DFT results

According to HSE06@PBE, HfSrN2 (space group No. 129) (pressurized to 20 GPa) has a computed band gap of 2.6 eV.
Measurements on NbP (I41md) find a band gap of 0 eV (non-centrosymmetric tetragonal, metallic, no gap). According to PBEsol0, niobium phosphide (space group No. 109) has a computed band gap of 0.0 eV.
According to DFT (LDA), NbTaY2O8 (space group No. 3) (pressurized to 8 GPa) has a volume of 11 Å³/atom.
According to DFT (PBE), AlCo3YSi (space group No. 191) has a density of states within about 0.4 eV of the Fermi level of 0.779 states/eV per atom and an energy relative to the P63/mmc order of -18.50 meV/atom.
In experiments on CdCl2 (R-3m), the band gap is 6.4 eV (single crystal, near-normal-incidence reflectance). According to DFT (LDA), CdCl2 (space group R-3m) has a computed band gap of 3.3 eV.
As measured, unstrained GeHfO4 (I41/a) has a volume of 10.34 Å³/atom (diffraction). At the SevenNet-l3i5 (machine-learned potential) level, GeHfO4 (space group No. 65) (-1.6% strain applied along the [001] axis) shows a volume of 11 Å³/atom.
At the PET-OMAD-S+D3(BJ) (machine-learned potential) level, Ga2TeSe (space group No. 187) shows a lowest optical phonon at the zone centre (negative if imaginary) of 15.09 cm⁻¹.
At the DFT (PBEsol) level, AuIrLa2Si2 (space group No. 44) shows a volume of 22 Å³/atom.